{"formula": "CdHgS2Se2Zn2", "sg": "P3m1", "case": "1/1 superlattice", "xc": "SCAN", "remark": "doubtful: it includes the strain energy of another functional's geometry", "formation energy from the elements [eV/atom]": -0.6}
{"formula": "SnSSe", "case": "sheet, two layers, turned 180°, Se over Sn", "xc": "HSEsol", "remark": "doubtful", "electron affinity [eV]": 5.6}
{"formula": "TeO3", "sg": "R-3c", "xc": "DFT (PBEsol)", "harmonic average of the effective mass of holes over crystal directions [m0]": 2.542}
{"formula": "Au2In3Pd2Sn", "sg": "Pmm2", "xc": "DFT (PBEsol)", "remark": "doubtful: it includes the strain energy of another functional's geometry", "formation energy from the elements [eV/atom]": -0.3}
{"formula": "C2SSeZr4", "sg": "P-6m2", "case": "1/1 superlattice", "xc": "DFT (r2SCAN)", "mass density [g/cc]": 6.482, "average nearest-neighbor distance ⟨dNN⟩ [angstrom]": 2.437, "lattice parameter a [angstrom]": 3.454, "c [angstrom]": 12.39, "S–neighbour distance averaged over the 6 closest atoms [angstrom]": 2.701, "Se–neighbour distance averaged over the 6 closest atoms [angstrom]": 2.790}
{"formula": "BiCuPdSn", "sg": "P3m1", "xc": "PET-MAD-S 1.6 (machine-learned potential)", "formation energy from the elements [eV/atom]": -0.2}
{"formula": "rhombohedral BiFeO3", "sg": "R3c", "xc": "SevenNet-l3i5 (machine-learned potential)", "remark": "not the ground state", "mean atomic volume [Å³/atom]": 13, "measured": "volume 12.48 Å³/atom (diffraction)"}
{"formula": "Ni", "xc": "MEAM (force field)", "mean atomic volume [Å³/atom]": 11, "measured": "volume 10.94 Å³/atom (293 K, diffraction)"}
{"formula": "ZrTiBr2", "case": "sheet, two layers, parallel, Br over Ti", "xc": "PBE+D3(BJ)", "lattice parameter a [angstrom]": 3.339, "average nearest-neighbor distance ⟨dNN⟩ [angstrom]": 2.686, "distance between the outermost atomic planes [angstrom]": 15.39, "interlayer separation d (center to center) [angstrom]": 9.325}
{"formula": "Ge2MoSi2W", "sg": "Cmm2", "case": "2/2 superlattice", "xc": "PET-OMat-S (machine-learned potential)", "G_VRH [GPa]": 138.3, "VRH Young's modulus [GPa]": 331.3, "ν_VRH": 0.198, "polycrystalline P-wave velocity [km s⁻¹]": 6.318, "vt (polycrystal) [km s⁻¹]": 3.879, "elastic-constant Debye temperature TD [K]": 522.9}
{"formula": "BeCSSi", "case": "2D form, two monolayers stacked with a 180° twist, sulfur above carbon", "xc": "PBEsol+D3(BJ)", "remark": "doubtful: the smearing may have much effect on the result", "ionisation energy [eV]": 4.6}
{"formula": "NbSe2", "case": "sheet", "xc": "DFT (PBE)", "density of states within about 0.2 eV of the Fermi energy [states/eV per atom]": 0.882}
{"formula": "S2SeSnTeZr", "sg": "P3m1", "case": "1/1 superlattice", "xc": "PBE+D3(BJ)", "density of states within about 0.4 eV of the Fermi energy [states/eV per atom]": 0.295}
{"formula": "Cu3Ir2Ni3", "sg": "P2/m", "case": "3/3 superlattice", "xc": "r2SCAN+rVV10", "remark": "doubtful: it includes the strain energy of another functional's geometry", "formation energy from the elements [eV/atom]": 0.1}
{"formula": "Eu4SeSTe2", "sg": "P4/mmm", "case": "1 + 1 superlattice", "xc": "PET-OMat-S (machine-learned potential)", "mean atomic volume [Å³/atom]": 31}
{"formula": "CoMnNi3Pt3", "sg": "Pmm2", "case": "1/1 superlattice", "xc": "revPBE", "net magnetization [Bohr magnetons per atom]": 1.1}